Calculated properties

lead(II) oxide, 2D sheet; HSE06@PBE; calculated band gap 3.53 eV
rhombohedral WMo₆ intermetallic (R3̄, no. 148), (0001) plane strained biaxially by -3%; PBE; calculated band gap 0.00 eV
cubic ThNi₂ intermetallic (Fd3̄m, no. 227); SevenNet-0 (machine-learned potential); shear modulus (Hill average) 10.50 GPa; Young's modulus (Hill average) 30.66 GPa; elastic constant C11 136.0 GPa; elastic constant C12 121.3 GPa; elastic constant C44 13.32 GPa; Poisson's ratio (Hill average) 0.460
orthorhombic Ru₄CoNiAl₆ intermetallic (Cmmm, no. 65); MACE-MPA-0 (machine-learned potential); volume 13.1 Å³/atom
trigonal ordered In₀.₅Al₀.₅N (P3m1, no. 156); PBEsol; volume 12.9 Å³/atom
matlockite (PbFCl) (P4/nmm); WC; calculated band gap 3.31 eV; vs experiment: band gap = 5.2 eV (single crystal, reflection spectroscopy)
rhombohedral Cu₂NiTi₃S₈ (copper nickel titanium sulfide) (R3̄m, no. 166); PBE; lattice constant a 6.991 Å; lattice constant c 17.50 Å; density 3.939 g/cm³; mean distance to the nearest neighbour 2.311 Å; shortest distance from Ti to its first shell of neighbours 2.436 Å; longest distance from Ti to its first shell of neighbours 2.450 Å
BiSbSeTe2, sheet; WC (remark: doubtful); electron affinity 4.20 eV
cubic ordered NaBr₀.₇₅Cl₀.₂₅ (Pm3̄m, no. 221), (001) plane strained biaxially by +1%; HSE06@PBE; calculated band gap 5.50 eV
rhombohedral Sc₂BiAlO₆ (scandium bismuth aluminum oxide) (R3, no. 146), +1% axial strain in the [0001] direction; PBEsol; lattice constant a 5.324 Å; lattice constant c 14.46 Å; density 5.920 g/cm³; mean distance to the nearest neighbour 2.002 Å; shortest distance from Al to its first shell of neighbours 1.935 Å; longest distance from Al to its first shell of neighbours 1.980 Å
monoclinic ordered CdS₀.₂₅Se₀.₅Te₀.₂₅ (Pm, no. 6); LAK (remark: doubtful: it includes the strain energy of another functional's geometry); formation energy -0.75 eV/atom
Ca2NF (P-3m1); GW (G0W0 from PBEsol); calculated smallest direct gap 2.496 eV
zinc-blende gallium antimonide (F4̄3m, no. 216), +3% axial strain in the [111] direction; rev-vdW-DF2; energy relative to the unstrained cell 6.945 meV/atom; uniaxial stress, positive in tension 2.369 GPa
orthorhombic rhenium tetraboride (Immm, no. 71); MACE-MPA-0 (machine-learned potential); volume 8.4 Å³/atom
orthorhombic HfTaSi₂ (hafnium tantalum silicide) (Pmmm, no. 47); PBE; formation energy -0.33 eV/atom
tetragonal LaIrP (lanthanum iridium phosphide) (I4₁md, no. 109), (110) plane strained biaxially by -2.25%; r2SCAN; density of states within about 0.2 eV of the Fermi level 0.631 states/eV per atom; energy relative to the unstrained cell 14.88 meV/atom; mean in-plane stress, positive in tension -5.125 GPa
SbBN2 (R3m); SCAN; density of states within about 0.2 eV of the Fermi level 0.221 states/eV per atom; mean Fermi velocity 5.179 10⁵ m/s
Fe3CoNi2 (P4/mmm), +2% biaxial strain in the (001) plane; PBEsol; net magnetic moment 1.80 μB/atom
cubic strontium zirconate; PET-OMAD-S+D3(BJ) (machine-learned potential) (remark: without LO-TO splitting); highest zone-center phonon frequency 581 cm-1
rhombohedral SnPbSi₆ (tin lead silicide) (R3m, no. 160), (0001) plane strained biaxially by -0.5%; PET-MAD-S 1.6 (machine-learned potential); energy relative to the unstrained cell 0.615 meV/atom; mean in-plane stress, positive in tension -0.799 GPa
alpha-tungsten disilicide, -3.6% axial strain in the [001] direction; PET-MAD-S 1.6 (machine-learned potential); energy relative to the unstrained cell 27.32 meV/atom; uniaxial stress, positive in tension -18.90 GPa
orthorhombic AlAsIn₂N₂ (Imm2, no. 44); PBEsol; density 5.803 g/cm³; mean distance to the nearest neighbour 2.075 Å; lattice constant a 3.674 Å; lattice constant b 10.59 Å; lattice constant c 5.291 Å; mean distance from the N site to its 4 nearest neighbours 2.124 Å
tetragonal CsLaO₇Sb₂ (P4/mmm, no. 123); r2SCAN; formation energy -2.16 eV/atom
rhombohedral Ge₂N₄Zr (R3m, no. 160), -1.5% axial strain in the [0001] direction; rSCAN; calculated band gap 1.42 eV